First-principles data

When ordered Mg0.5Cd0.5 (P4/mmm) is calculated with HSE03+SOC (remark: doubtful: it relaxed to a cell whose proportions differ from the given one's by over 8%), the volume per atom is 21.5 Å³/atom. When Mg0.5Cd0.5 (Pmma) is measured, the volume is 21.31 Å³/atom (diffraction).
When La2AsTe (R-3m) is calculated with GGA-PBEsol, the C13 is 52.49 GPa, the C33 is 94.18 GPa, the C44 is 55.44 GPa, the free-carrier plasma energy averaged over all directions is 3.659 eV, the intraband plasma frequency ωp (E ∥ ab) is 3.850 eV and the Drude plasma energy ħω_p along the c axis is 3.242 eV.
When TiMnRhGe (F-43m) is calculated with optB88-vdW, the lowest ω_opt(Γ) (< 0 if imaginary) is 205.0 cm-1.
We ran HSE06+D3(BJ) on PtPdSe4 (C2/m) (under biaxial strain of -0.75% in the (100) plane) and found that its calculated VBM–CBM gap is 0.00 eV.
When calcium selenide (F-43m) is calculated with r²SCAN, the Γ-point frequency of the computational cell's topmost phonon branch is 226.4 cm-1.
When Hg3SbI3 (Pm) is calculated with GGA-PBEsol (remark: doubtful: the gap is so narrow that the bands may be inverted), the effective mass of electrons is 0.05 m₀.
When ScInTe2 (P6_3/mmc) is calculated with TASK, the calculated VBM–CBM gap is 0.18 eV.
When Rh2NiIn4 (I4/mmm) is calculated with GGA-PBEsol, the D(E) averaged from about 0.2 eV below to about 0.2 eV above EF is 0.527 states/eV per atom, the Voigt–Reuss–Hill shear modulus is 47.26 GPa, the Hill-averaged Young's modulus is 126.9 GPa, the C11 is 162.2 GPa, the C12 is 119.3 GPa and the C13 is 116.1 GPa.